Calculated properties

Task: estimate the r2SCAN meta-GGA result for a (10-10) slab of BeTe (beryllium telluride) (P63mc).
Answer: E_surf 0.50 J/m²

Q: What does DFT (PBEsol) give for CrB4 (chromium tetraboride) (Pnnm)?
A: The thermal pressure coefficient at 300 K (PBEsol) is 4.15 MPa/K.

Q: What does HSE06 hybrid DFT give for HBr (hydrogen bromide) (Cmc21)?
A: The volume per atom is 29.8 Å^3/atom.
Measurements on HBr (Fm-3m) find a volume of 23.89 Å³/atom (diffraction).

Q: What does r2SCAN+D4 give for Li5H3(OH)2 (I4/mmm)?
A: The net magnetization is 0.00 μB per atom.

Q: What does G₀W₀@r2SCAN give for Na2TiO3 (C2/c) (gap: G0W0)?
A: The theoretical minimum direct G0W0 band gap without excitonic effects is 6.57 eV.

Q: What does r2SCAN meta-GGA give for ZrBe2H2 (P-3m1)?
A: The volume per atom is 8.4 Å^3/atom.

Q: What does r2SCAN+rVV10 give for La2AcTl (P4/mmm)?
A: The volume per atom is 33.6 Å^3/atom.

Task: estimate the Boltzmann equation in PET-MAD, on a structure that the potential relaxed and DFT didn't result for CuGaGe2P4 (I-4) (temperature: 300).
Answer: average lattice thermal conductivity at 300 K from the Boltzmann transport equation with a machine-learned potential 34.01 W m-1 K-1, MLIP-BTE lattice thermal conductivity κL in the best-conducting direction at 300 K 34.35 W m-1 K-1, lowest directional lattice thermal conductivity at 300 K from the Boltzmann transport equation with a machine-learning interatomic potential 33.31 W m-1 K-1, lattice thermal conductivity anisotropy ratio κ_max/κ_min at 300 K (BTE, machine-learned potential) 1.03, direction-averaged LTC in the isotopically pure limit at 300 K (MLP-based phonon BTE) 35.92 W m-1 K-1 and mean relative phonon linewidth at 300 K (BTE, machine-learning potential) 0.9 %

Q: What does HSE06 hybrid DFT give for SeO2 (selenium dioxide) (P212121)?
A: The theoretical smallest direct gap is 4.81 eV.

Q: What does r2SCAN meta-GGA give for ThRhH5 (P-6m2)?
A: The net magnetization is 0.00 μB per atom.

Task: estimate the HSE06 hybrid DFT result for KCuSn4Te5 (I-4).
Answer: theoretical smallest direct gap 0.98 eV

Q: What does r2SCAN meta-GGA give for TcP (Pnma)?
A: The theoretical bandgap is 0.00 eV.

Task: estimate the r2SCAN meta-GGA result for Si2B3O4N3 (P1) (NM calculation).
Answer: E_f -2.16 eV/atom

Task: estimate the r2SCAN+rVV10 result for Zr(SCN)2S (C2/m).
Answer: net magnetization 0.00 μB per atom

Task: estimate the r2SCAN meta-GGA result for Cs2ZrAsF3 (P3m1).
Answer: net magnetization 0.00 μB per atom

Task: estimate the r2SCAN+U result for Tl2NiMnO6 (P21/m).
Answer: E_f -1.22 eV/atom

Task: estimate the Boltzmann equation in r2SCAN+rVV10 result for TmOBr (P4/nmm) (temperature: 300).
Answer: r2SCAN BTE lattice thermal conductivity at 300 K, averaged over x, y and z 6.61 W m-1 K-1, lowest directional κL at 300 K (r2SCAN, phonon BTE) 0.86 W m-1 K-1, r2SCAN+rVV10 anisotropy ratio (max/min) of the lattice thermal conductivity at 300 K 11.1, mean phonon Γ/ω (r2SCAN+vdW, 300 K) 1.5 % and fraction of the phonon thermal conductivity carried by interband tunneling at 300 K (r2SCAN BTE) 2 %

Task: estimate the r2SCAN meta-GGA result for SrMg3P (Pm-3m).
Answer: planar-surface αs 39 %, plasmonic FOM (−Re ε/Im ε) at 532 nm 0.79, power reflection coefficient at 532 nm 62 %, T_vis (daylight, 10 nm thick film) 32 % and polarization-dependent reflectance difference (532 nm) 0 points

Q: What does r2SCAN+rVV10, from the optical spectrum give for 1T-zirconium ditelluride (P-3m1)?
A: The Drude plasma energy ħω_p is 1.66 eV.

Task: estimate the r2SCAN+rVV10 result for PtGeSe (Pmn21).
Answer: net magnetization 0.00 μB per atom

Q: What does r2SCAN+rVV10 give for BaTeO3 (R3m)?
A: The electron effective mass m* is 0.63 mₑ.

Q: What does r2SCAN+U give for KNi2CoO6 (P-31m)?
A: The E_f is -1.15 eV/atom.

Task: estimate the r2SCAN+rVV10 result for SrPtGa4Si2 (R-3m).
Answer: net magnetization 0.00 μB per atom

Task: estimate the r2SCAN+rVV10 result for 6H hexagonal perovskite Ba3SrTa2O9.
Answer: volume per atom 16.3 Å^3/atom
In experiments on it, the volume is 16.35 Å³/atom (diffraction).